[PBE] Si2GeN4 (P1, triclinic), Sb_Ge (site 2 of 4), sublattice concentration 1/4: calculated widest band gap in the vicinity of the Fermi level = 1.922 eV, calculated HOMO-LUMO energy gap ΔEHL = 0.242 eV
[r2SCAN+rVV10] YSb (F-43m), La substituting for Y, 1 in 16: calculated widest band gap in the vicinity of the Fermi level = 1.633 eV, calculated HOMO-LUMO energy gap ΔEHL = 1.633 eV
[PBE0] Zr3TiO8 (I-42m), neutral Zr interstitial, 24-atom cell: calculated widest band gap in the vicinity of the Fermi level = 2.980 eV, calculated HOMO-LUMO energy gap ΔEHL = 1.379 eV
[PBE0] Ga3InSe3S (P3m1, trigonal): calculated widest band gap in the vicinity of the Fermi level = 2.095 eV, calculated HOMO-LUMO energy gap ΔEHL = 2.095 eV
[PBE+rVV10L] Mo2S2SeTe (P3m1): calculated widest band gap in the vicinity of the Fermi level = 0.343 eV, calculated HOMO-LUMO energy gap ΔEHL = 0.343 eV
[HSE06] cubic pyrochlore AgSbO3, Au_Ag, sublattice concentration 1/8: calculated widest band gap in the vicinity of the Fermi level = 1.460 eV, calculated HOMO-LUMO energy gap ΔEHL = 1.460 eV [observed: AgSbO3 (Fd-3m): optical gap = 2.3 eV (at room temperature, by spectroscopic ellipsometry, on a polished pressed pellet)]
[r2SCAN0] SnHfS3Se (P3m1, trigonal): calculated widest band gap in the vicinity of the Fermi level = 2.203 eV, calculated HOMO-LUMO energy gap ΔEHL = 2.203 eV
[r2SCANh] TiSiN2O (Cc, monoclinic), Ge_Si, sublattice concentration 1/6: calculated widest band gap in the vicinity of the Fermi level = 3.652 eV, calculated HOMO-LUMO energy gap ΔEHL = 3.652 eV